First-principles data

A (100) slab of orthorhombic Zn<sub>2</sub>MgSrF<sub>8</sub> [#65] (d<sub>slab</sub> = 10.1 Å) was studied in rVV10, where its ionization potential equals 8.41 eV. A (100) thin film of Ba<sub>2</sub>OHI (ca. 12 Å thick, in the ordered crystal's own setting, outermost Ba sites occupied by Ca) was studied in sX-LDA, where its ionization potential equals 5.88 eV. A freestanding sheet of WO<sub>2</sub>Cl<sub>2</sub> was studied in PBEsol, where its ionization potential equals 7.99 eV. A (010) slab of orthorhombic BiGaO<sub>4</sub> [#65] (d<sub>slab</sub> = 10.1 Å) was studied in PBEsol+D3, where its ionization potential equals 7.53 eV. A (010) slab of monoclinic ordered Mg<sub>0.2</sub>Cd<sub>0.8</sub>Se<sub>0.2</sub>Te<sub>0.8</sub> [#8] (d<sub>slab</sub> = 9.1 Å) was studied in r²SCAN, where its ionization potential equals 5.76 eV. Within BEEF-vdW, a (100) slab of orthorhombic Li<sub>3</sub>ClI<sub>2</sub> [#44] (d<sub>slab</sub> = 6.4 Å) is found to have an ionization potential of 6.61 eV. Within WC, a (10-11) thin film of SiO<sub>2</sub> (around 14 angstroms thick, outermost oxygen swapped out for sulfur) is found to have an ionization potential of 6.17 eV. Within PBEsol, a (010) slab of orthorhombic Ga<sub>2</sub>GeO<sub>5</sub> [#63] (d<sub>slab</sub> = 9.8 Å) is found to have an ionization potential of 7.79 eV. Within HSE06, a (001) slab of scheelite-type VDyO<sub>4</sub> (d<sub>slab</sub> = 5.6 Å) is found to have an ionization potential of 8.47 eV. As measured, GeS (orthorhombic (GeS-type, Pnma)) has an ionisation energy of 5.7 eV (photoemission). A freestanding sheet of trigonal GeS [#156] (layer number N = 1) was studied in EV93 (remark: doubtful), where its ionization potential equals 6.26 eV. Within r²SCAN, a freestanding sheet of hexagonal TiS<sub>2</sub> [#186] (N = 3 layers) (remark: doubtful) is found to have an ionization potential of 6.02 eV. Within r²SCAN, a (010) slab of orthorhombic ordered In<sub>0.8</sub>Al<sub>0.2</sub>As<sub>0.2</sub>Sb<sub>0.8</sub> [#44] (d<sub>slab</sub> = 9.0 Å) is found to have an ionization potential of 4.82 eV. Within TASK, a (001) thin film of AgBS<sub>2</sub> (film thickness ~9 Å, plane indexed on the ordered lattice) is found to have an ionization potential of 6.17 eV. A (010) slab of monoclinic ZnCd<sub>2</sub>S<sub>2</sub>Te [#8] (d<sub>slab</sub> = 8.3 Å) was studied in PBEsol, where its ionization potential equals 5.68 eV. Within r²SCAN, S<sub>Se</sub><sup>0</sup> (next to 2 Hf and 1 Zr) in a sheet of ZrHf<sub>2</sub>S<sub>2</sub>Se<sub>4</sub> (27 atoms/cell) is found to have an ionization potential of 6.17 eV. Within rev-vdW-DF2, a freestanding sheet of orthorhombic PbAgI<sub>3</sub> [#36] (N = 2 layers) is found to have an ionization potential of 6.26 eV. A freestanding sheet of trigonal HfP<sub>2</sub>O<sub>6</sub>F<sub>2</sub> [#164] (N = 3 layers) was studied in LDA, where its ionization potential equals 8.22 eV. Within HSE12, the (010) surface of CaAgSb [Pnma] (6.8 Å film) is found to have an ionization potential of 4.51 eV. Within PBEsol, the (11-20) surface of BaAlSnH [P3m1] (4.6 Å film) is found to have an ionization potential of 3.69 eV. A (100) slab of monoclinic MgBa<sub>2</sub>B<sub>2</sub>S<sub>6</sub> [#12] (d<sub>slab</sub> = 14.9 Å) was studied in HSE06, where its ionization potential equals 4.85 eV. A freestanding sheet of monoclinic ordered W<sub>0.75</sub>Mo<sub>0.25</sub>STe [#8] (layer number N = 1) was studied in HSE06, where its ionization potential equals 5.39 eV. A (110) slab of triclinic RbSb<sub>2</sub>Se<sub>4</sub> [#2] (d<sub>slab</sub> = 10.6 Å) was studied in HSE06, where its ionization potential equals 5.06 eV. The (100) surface of Mg3MnO4 [I4/mmm] (10.6 Å film) was studied in HSE12 (remark: not the ground state; doubtful: this k-mesh is coarse for a metal), where its ionization potential equals 3.49 eV. A (10-10) slab of 4H-SiC (H-terminated 5.3 Å slab) was studied in r²SCAN, where its ionization potential equals 5.29 eV.